DFT results

Compound  Space group  System  Functional  Remark  Result  experiment
Sc$_2$Sb  P4/nmm  -  r2SCAN  the magnetic order is undecided  net spin moment 0.1 μB per atom  -
MgAlNOF$_6$  Ima2  -  r2SCAN+rVV10  -  mass density 2.64 g/cm^3; E$_{compound}$ − E$_{competing}$ phases -12 meV atom⁻¹; atomisation energy per atom 4.74 eV/atom  -
Mg$_2$AlTaO$_6$  R3  -  HSE06  -  E$_f$ -3.0 eV/atom  -
alpha-molybdenum(VI) oxide  Pnma  -  HSE06  -  calculated E$_g$^dir 4.24 eV  MoO3 (orthorhombic alpha-MoO3, Pnma): smallest direct gap 3.2 eV (nanostructure, diffuse reflectance spectroscopy)
Ni3Cu  Pm-3m  -  r2SCAN  -  hyperbolic window width ΔE 0.00 eV; chroma C* 4; lightness L* 84; colour coordinate a* 2; colour coordinate b* 4; minimum ħω_p over polarizations 6.53 eV  -
LaEuSbTe  P4/mmm  -  r2SCANh  -  E$_f$ -1.8 eV/atom  -
Pd$_2$InSb (101) surface  P4/mmm  -  PBEsol  -  γ$_{surf}$ 0.7 J/m^2  -
Ag$_3$In$_8$Ga  P422  -  PBEsol  -  mass density 8.24 g/cm^3; E$_{compound}$ − E$_{competing}$ phases 15 meV atom⁻¹; electronic density of states at the Fermi level N(E$_F$) 0.41 per eV per atom  -
In$_2$TeSe$_4$  I4/m  -  r2SCAN+rVV10  -  atomic volume 28 Å3/atom  -
Cd$_2$AuAlS$_4$  I$\bar{4}$2m  -  HSE06  -  calculated band-gap energy 1.8 eV  -
ScSbO4  I41md  -  r2SCAN  -  mass density 5.39 g/cm^3; E$_{compound}$ − E$_{competing}$ phases 25 meV atom⁻¹; atomisation energy per atom 5.52 eV/atom  -
Ta2Ni3Si  P63/mmc  (11-21) surface  r2SCAN  -  γ$_{surf}$ 2.8 J/m^2  -
K7GeO4(PO4)  P21  temperature: 300  r2SCAN  -  maximum directional lattice thermal conductivity at 300 K from the Boltzmann transport equation with r2SCAN 0.80 W/(m K); lattice contribution to the thermal conductivity at 300 K (directional average, single isotope per element, r2SCAN + BTE) 0.76 W/(m K); τ$_{4ph}$⁻¹/τ$_{tot}$⁻¹ for heat-carrying modes (r2SCAN-BTE, T = 300 K) 12.7 %; thermal-conductivity-weighted median phonon mean free path at 300 K from r2SCAN BTE calculations 8.0 nm; BTE-calculated LTC along the a axis at 300 K using r2SCAN 0.72 W/(m K); lattice thermal conductivity along the b axis at 300 K (BTE, r2SCAN) 0.75 W/(m K)  -
calcite-type indium borate  -  -  r2SCAN+rVV10  -  net spin moment 0.0 μB per atom  -
PON (phosphorus oxynitride)  P2$_1$2$_1$2$_1$  -  r2SCAN  -  mass density 2.60 g/cm^3; E$_{compound}$ − E$_{competing}$ phases 33 meV atom⁻¹; atomisation energy per atom 4.92 eV/atom  -
CaZr$_2$MoIn$_2$  P4/mmm  spin-orbit: if heavy  linear response in r2SCAN  -  EPC constant λ (r2SCAN, SOC-corrected where applicable) 0.55  -
Na$_3$CaFe$_2$(PO$_4$)$_3$  C2/c  -  r2SCAN+U  without LO-TO splitting  highest optical phonon frequency at Γ 1153 1/cm  -
Ti$_2$Nb$_2$O$_9$  Pmmn  -  r2SCAN  -  shear modulus 35 GPa; elastic modulus (E) 96 GPa  -
ZnGaGeN3  P21  temperature: 300  Boltzmann equation in the hybrid HSE06  -  average lattice thermal conductivity at 300 K from the Boltzmann transport equation (HSE06) 77.23 W/(m K); smallest eigenvalue of the HSE06 κ$_l$ tensor at 300 K 74.3 W/(m K); lattice thermal conductivity anisotropy ratio κ$_{max}$/κ$_{min}$ at 300 K (BTE, HSE06) 1.10; mean frequency-normalised phonon linewidth at 300 K from HSE06 Boltzmann transport 0.52 %; relative coherence contribution to the lattice thermal conductivity at 300 K (BTE, HSE06) 0.51 %  -
Nb$_3$Si$_2$  P4/mbm  -  r2SCAN  -  shear modulus 121 GPa; elastic modulus (E) 304 GPa  -
Cu2CdGeTe2S2  C2  -  r2SCAN  -  maximum directional lattice thermal conductivity at 300 K from the Boltzmann transport equation with r2SCAN 3.92 W/(m K)  -
TlPbF3  R3m  -  HSE06  -  calculated E$_g$^dir 4.65 eV  -
In$_5$Al$_4$P$_9$  I$\bar{4}$m2  bands: hse06, direction: slowest, kelvin: 300, field: 100, length: 50  ensemble Monte Carlo (on r2SCAN's valleys corrected by HSE06)  with couplings borrowed from higher states  slowest-direction electron v$_{peak}$ 0.98 10⁷ cm/s; applied field bringing electrons to 90% of peak drift velocity in the direction of slowest transport 74 kV/cm; relative decrease in electron velocity from its peak to its value at twice the peak-velocity field (slowest direction) 15 %; v$_d$ (electrons, E = 100 kV/cm, slowest direction) 0.96 10⁷ cm/s; average energy per electron under a 100 kV/cm field along the slowest transport direction 0.12 eV; mean electron drift velocity over the first 50 nm traveled with 100 kV/cm applied along the slowest transport direction 0.96 10⁷ cm/s  -
W4GeSi7  P4/mmm  -  r2SCAN  -  net spin moment 0.0 μB per atom  -